Simulation summary

crystal & symmetry & expt. & theory & mean atomic volume [A^3/atom] \\
\hline
Ba3SnO & P63/mmc & Ba3SnO (Pm-3m): volume = 32.34 Å³/atom (diffraction) & r²SCAN+rVV10 & 32.2 \\
Rb2NiO3 & Cmcm & - & DFT (r2SCAN) & 19.6 \\
Co2IrBi & P-3 & - & r²SCAN+rVV10 & 16.2 \\
L12 Fe3Pd & - & volume = 13.91 Å³/atom (diffraction) & DFT (r2SCAN) & 13.0 \\
ZrSnGe & Cmcm & - & DFT (r2SCAN) & 22.5 \\
CoGaAl2 & C2/m & - & DFT (r2SCAN) & 14.3 \\
Sc2RhO5 & Cc & - & DFT (r2SCAN) & 11.4 \\
Mo16Co13Si19 & Amm2 & - & DFT (r2SCAN) & 12.1 \\
CoGaGe2 & R-3m & - & DFT (r2SCAN) & 17.7 \\
Bi2CrS4 & P21/m & - & r²SCAN+rVV10 & 22.6 \\
LiCoPd2Be2 & P4/mmm & - & DFT (r2SCAN) & 10.9 \\
ScW & Fd-3m & - & DFT (r2SCAN) & 18.2 \\
TcFeCo2 & Cmcm & - & DFT-PBEsol & 10.9 \\
LaSc3InN5 & P1 & - & DFT (r2SCAN) & 14.3 \\
La3MoO6 & P1 & - & DFT (r2SCAN) & 16.8 \\
Zn3O2Te & P21 & - & r²SCAN+rVV10 & 16.1 \\
Mg2CdFeSb8O24 & Pmmm & - & r²SCAN+U & 11.6 \\
HfInBiSe & P4/nmm & - & r²SCAN+rVV10 & 27.1 \\
Mg3RuO5 & Cmcm & - & DFT (r2SCAN) & 10.0 \\
ZrMo2O5 & Pmmn & - & DFT (r2SCAN) & 11.6 \\
K2NiAs2 & Cmcm & volume = 26.32 Å³/atom (diffraction) & DFT (r2SCAN) & 26.3 \\
Ba2Sc2Te5 & Cmcm & - & DFT (r2SCAN) & 35.3 \\
Nd2Tb4O8(O2) & P2/m & - & r²SCAN+rVV10 & 13.9 \\
defect chalcopyrite HgGa2S4 & - & volume = 22.21 Å³/atom (diffraction) & DFT (r2SCAN) & 22.8 \\
CrSi4O11 & Pmc21 & - & r²SCAN+U+rVV10 & 15.7 \\
Cu3Au-type Ni3Sn & - & volume = 13.03 Å³/atom (diffraction) & DFT (r2SCAN) & 12.5 \\
Y2NiSnSe6 & C2/m & - & r²SCAN+rVV10 & 22.5 \\
Ga4Si & P2/c & - & DFT (r2SCAN) & 19.5 \\
PtWSe3 & P21/c & - & r²SCAN+rVV10 & 21.5 \\
Ag2InAlTe4 & I-4 & - & r²SCAN+rVV10 & 31.8 \\
MgO & P42/mnm & MgO (Fm-3m): volume = 9.28 Å³/atom (77 K, diffraction) & DFT (r2SCAN) & 12.3 \\
Cs4SiBr3 & P-42m & - & DFT (r2SCAN) & 47.8 \\